Computed values

DFT (PBEsol) predicts that IrSi in P21/c (+1.2% biaxial strain in the (001) plane) has an average volume per atom of 14 A^3/atom. In the lab, unstrained IrSi (Pnma) shows a volume of 13.99 Å³/atom (diffraction). DFT (PBEsol) gives Ag₄HgGe₂S₇ in Cc, monoclinic an average volume per atom of 22 A^3/atom. Measurements on it find a volume of 22.32 Å³/atom (diffraction). optPBE-vdW predicts that ordered SnS₀.₅Se₀.₅ in R3m, rhombohedral has an average volume per atom of 29 A^3/atom. r2SCAN meta-GGA predicts that triiron tetraselenide in Fd-3m, cubic (remark: not the ground state) has an average volume per atom of 20 A^3/atom. Measurements on Fe3Se4 (C2/m) find a volume of 17.70 Å³/atom (diffraction). HSE12s gives BaNbS₃ in Pm-3m, cubic (+0.5% biaxial strain in the (001) plane) an average volume per atom of 23 A^3/atom. r2SCAN meta-GGA predicts that SrAg₂GeS₃Se in P2₁, monoclinic has an average volume per atom of 23 A^3/atom. rev-vdW-DF2 predicts that tungsten dioxide in R3m, rhombohedral has an average volume per atom of 12 A^3/atom. Measurements on WO2 (P21/c) find a volume of 11.09 Å³/atom (diffraction). EAM (force field) predicts that ZrTa₂W₈ in C2/m, monoclinic has an average volume per atom of 17 A^3/atom. r2SCAN meta-GGA predicts that ZnBi₂O₆ in Pnnm, orthorhombic has an average volume per atom of 13 A^3/atom. r2SCAN meta-GGA predicts that MoCrPt₆ in P4/mmm, tetragonal has an average volume per atom of 15 A^3/atom. r2SCAN meta-GGA predicts that ordered Ge₀.₈₇₅Si₀.₁₂₅ in P-4m2, tetragonal (-0.8% biaxial strain in the (001) plane) has an average volume per atom of 22 A^3/atom. PET-OMat-S (machine-learned potential) gives AgRu in R-3m, rhombohedral an average volume per atom of 16 A^3/atom. GAM predicts that Nb₈Re in I4/mmm, tetragonal (at 16 GPa) has an average volume per atom of 16 A^3/atom. vdW-DF2 gives RuCu₂O₅ in I4mm, tetragonal an average volume per atom of 17 A^3/atom. DFT (PBEsol) predicts that Sc₂Pt₂Al in Immm, orthorhombic has an average volume per atom of 18 A^3/atom. MACE-MPA-0 (machine-learned potential) gives Cr₅Co in Cmmm, orthorhombic (remark: not the ground state) an average volume per atom of 12 A^3/atom.